| compound | symmetry | system | functional | remark | result | expt. |
|---|---|---|---|---|---|---|
| NiFe | Pm-3m, no. 221 | under 7.5 GPa pressure | revPBE | - | magnetic moment per atom 1.73 μ_B/atom | Fe0.5Ni0.5 (alloy, Fm-3m) at ambient pressure: saturation moment per atom 1.65 μB (magnetisation) |
| SrLa2Fe2O7 | I4mm | - | PBE+U | - | volume 13.2 Å³/atom | - |
| lutetium trifluoride | P-3m1, no. 164 | -3.6% axial strain in the [0001] direction | DFT (LDA) | - | volume 12.8 Å³/atom | - |
| Au2PdSn | Fm-3m, no. 225 | - | MACE-MPA-0 (machine-learned potential) | - | enthalpy of formation -0.15 eV per atom | - |
| YGaAl4N6 | Cm, no. 8 | +1.5% isotropic strain within the (100) plane | MACE-MPA-0 (machine-learned potential) | - | volume 12.2 Å³/atom | - |
| KBiHf2O6 | Pmm2, no. 25 | - | DFT-PBE | - | calculated minimum direct energy gap 3.468 eV | - |
| LiC | Fm-3m, no. 225 | - | DFT-PBEsol | - | density of states within about 0.2 eV of the Fermi energy 0.557 states/eV per atom; Fermi velocity averaged over the Fermi surface 5.555 10⁵ m/s; energy relative to the Immm phase 1949 meV per atom | - |
| silicon diselenide | Ibam, no. 72 | - | HSE06@PBE | - | calculated band gap 2.39 eV | SiSe2 (phase not stated): band gap 2.4 eV |
| Nb2CN | Pmm2, no. 25 | +1% isotropic strain within the (100) plane | DFT-r2SCAN | - | density of states within about 0.2 eV of the Fermi energy 0.542 states/eV per atom; Fermi velocity averaged over the Fermi surface 3.699 10⁵ m/s; strain energy 4.815 meV per atom; mean biaxial stress (tension positive) 6.691 GPa | - |
| wurtzite cadmium sulphide | - | +2% (10-10) biaxial strain, out-of-plane dimension fixed | HSE06@PBE | - | calculated band gap 1.97 eV | unstrained CdS (greenockite, P63mc): band gap 2.4 eV |
| lanthanum arsenide | P63/mmc, no. 194 | under 1 GPa pressure | DFT-PBEsol | - | relative enthalpy (rocksalt structure taken as zero) 119.3 meV per atom | - |
| Sn2SeTe | R-3m, no. 166 | - | DFT-r2SCAN | without LO-TO splitting | highest optical phonon frequency at Γ 128 1/cm | - |